Computed values

Calculations on tetragonal Y<sub>2</sub>CrPt<sub>3</sub>Si<sub>4</sub> (P-4m2) with r2SCAN+rVV10 yield a density of states within about 0.2 eV of the Fermi energy of 0.347 states/eV per atom, a spin polarization ratio near the Fermi energy of -7.68 % and a largest local magnetic moment (spin contribution) of 2.825 μB.
With r2SCAN meta-GGA, we obtain for rhombohedral double perovskite Ba<sub>2</sub>BiTaO<sub>6</sub> an atomic volume of 16 Å3/atom.
With PET-OMat-S (machine-learned potential), we obtain for tetragonal TiPt<sub>2</sub>Al (P4/mmm) a stiffness matrix element C44 of 104.7 GPa, a polycrystalline Poisson's ratio ν (Hill average) of 0.344, a longitudinal acoustic velocity (polycrystalline average) of 4.505 km/s, a polycrystalline transverse sound velocity of 2.198 km/s and an elastic Debye temperature θ<sub>D</sub> of 297.7 K.
Calculations on monoclinic LaYSi<sub>2</sub>O<sub>7</sub> (C2/c) (ordered, space group C2, 33% unlike pairs) with HSE06 hybrid DFT yield an atomic volume of 14 Å3/atom.
Calculations on tetragonal MgCrSi<sub>4</sub>O<sub>10</sub> (P4/ncc) with vdW-DF-cx yield a net magnetic moment μ of 0.2 μB/atom.
With DD-RSH-CAM, we obtain for rhombohedral Al<sub>6</sub>N<sub>5</sub>As (R3) (-1% isotropic strain within the (0001) plane) a calculated band gap E<sub>g</sub> of 3.6 eV.
With HSE06+D3, we obtain for 1T-hafnium diselenide (P-3m1) (+4.5% [1-100] uniaxial strain) a calculated lowest direct bandgap of 1.913 eV, a m<sub>h</sub>* (harmonic average over directions) of 0.266 m0 and a stress along the uniaxial loading direction (positive for tension) of 4.810 GPa. In experiments on unstrained HfSe2 (1T, P-3m1), the smallest direct gap is 2.02 eV (reflectivity).
With PET-OMAD-S (machine-learned potential), we obtain for monoclinic Al<sub>5</sub>BNP<sub>3</sub>As<sub>2</sub> (Pm) (remark: without LO-TO splitting) an ω<sub>max</sub>(Γ) of 836 1/cm.